DFT results

Hf3WGe3Si5 (P2, no. 3)
functional: PET-OMAD-S (machine-learned potential)
volume: 15.7 Å³ per atom

titanium vanadium silicide TiVSi2 (Immm, no. 71), under uniaxial strain of +2% in the [001] direction
functional: PBEsol
longest Ti–neighbour distance in the first coordination sphere: 2.810 Å
⟨ε⊥⟩: -0.943 %

Bi2Se (P-3m1), +1% biaxial strain in the (10-10) plane
functional: r2SCAN
volume: 32.0 Å³ per atom

Nb2WMoSe8 (Imm2), +3% biaxial strain in the (010) plane
functional: PBE+D3(BJ)
volume: 21.4 Å³ per atom

orthorhombic nickel germanide (Pnma, no. 62), under biaxial strain of -3.6% in the (001) plane, other dimensions fixed
functional: PBEsol
calculated electronic band gap: 0.00 eV

MnPd2Li (Fm-3m)
functional: MS2
calculated electronic band gap: 0.00 eV

Ti2VCN2 (C2/m, no. 12), (100) plane strained biaxially by -1.5%
functional: PW91
electronic density of states near the Fermi level (within about 0.4 eV): 0.428 states/eV per atom

GeSb2S4, atomically thin sheet
functional: PBE
remark: doubtful
electron affinity (EA): 5.01 eV

Ni-Sn-Bi compound Ni3Sn2Bi2 (Cm, no. 8)
functional: PBEsol
lattice parameter a: 12.43 Å
lattice parameter b: 4.108 Å
cell parameter along the c axis: 5.376 Å
mass density: 10.41 g/cc
average nearest-neighbour interatomic distance: 2.620 Å
cell angle beta (conventional cell): 105.1 °

ZrSi2O6 (C222, no. 21)
functional: HSE06@PBE
calculated Eg^dir: 7.002 eV

BaPbZr2O6 (P4/mmm), -0.8% uniaxial strain along [001]
functional: PBEsol
calculated electronic band gap: 3.34 eV

dimolybdenum carbide (Pbcn, no. 60)
functional: PBE
electronic density of states near the Fermi level (within about 0.4 eV): 0.561 states/eV per atom

ordered Si0.875Ge0.125 (P-43m, no. 215), (001) plane strained biaxially by -1.2%
functional: PET-MAD-S 1.6 (machine-learned potential)
volume: 20.2 Å³ per atom

ordered Cd0.4Zn0.6S (R3m, no. 160)
functional: WC
electron effective mass m*: 0.15 m_e

Ta2Nb2CN3 (P4/mmm, no. 123), at 8 gigapascals
functional: LAK
volume: 11.0 Å³ per atom

lanthanum niobate (P-4m2, no. 115)
functional: MACE-MPA-0 (machine-learned potential)
volume: 12.8 Å³ per atom
observed: LaNbO4 (C2/c): volume = 13.95 Å³/atom (diffraction)

Fe-Pt-Ni compound Fe3PtNi3 (R3m, no. 160), (0001) plane strained biaxially by +2.4%
functional: PBE
strain component in the direction normal to (0001): -1.970 %

BaGeO2, sheet
functional: PBE
electron effective mass m*: 1.20 m_e

RuO4 (P-43n), at 2 GPa
functional: HSE06@PBE
calculated electronic band gap: 3.57 eV

CsH2PO3Te (Cm)
functional: r2SCAN
remark: doubtful: it includes the strain energy of another functional's geometry
heat of formation: -1.44 eV atom⁻¹

B6N5P (R32)
functional: HSE06@PBE
calculated electronic band gap: 2.65 eV

Ag2AlBC2 (P-6m2)
functional: PBEsol
electronic density of states near the Fermi level (within about 0.2 eV): 0.243 states/eV per atom

lanthanum monotelluride (Fm-3m, no. 225), using the CeTe cell parameters
functional: PBEsol
remark: without LO-TO splitting
highest phonon wavenumber at q = 0 (without LO–TO splitting): 178 cm⁻¹

lead tellurite (P21/m, no. 11), under uniaxial strain of +1% in the [010] direction
functional: WC
calculated Eg^dir: 2.446 eV

lanthanum yttrium oxide La3YO6 (P3m1, no. 156)
functional: PBE0
calculated Eg^dir: 6.233 eV

Hg3S2Se (Cm, no. 8), using the Cd3S2Se cell parameters
functional: r2SCAN
calculated electronic band gap: 0.00 eV

FeSi-type cobalt monogermanide
functional: PBEsol
remark: without LO-TO splitting
highest phonon wavenumber at q = 0 (without LO–TO splitting): 299 cm⁻¹

AuCuSnBi (P3m1)
functional: PET-OMat-S (machine-learned potential)
Voigt–Reuss–Hill shear modulus: 15.33 GPa
modulus of elasticity (Hill average): 42.85 GPa
elastic tensor component C11: 86.71 GPa
elastic tensor component C12: 64.83 GPa
elastic tensor component C13: 54.22 GPa
elastic tensor component C33: 108.5 GPa

Si2CGe (P-4m2, no. 115), (001) plane strained biaxially by -1%
functional: PET-OMat-S (machine-learned potential)
strain energy: 1.329 meV atom⁻¹
average in-plane normal stress (+ tensile, − compressive): -1.408 GPa

CdZnSe2 (P3m1)
functional: PET-OMAD-S (machine-learned potential)
volume: 25.2 Å³ per atom

ordered W0.5Mo0.5S2, atomically thin sheet
functional: PBEsol
ionization energy: 5.85 eV

CoNiGeSi (Pmn21), on the lattice of NiPtGeSi
functional: PBEsol
average nearest-neighbour interatomic distance: 2.361 Å
Co-site bond length averaged over the 10 nearest neighbours: 2.612 Å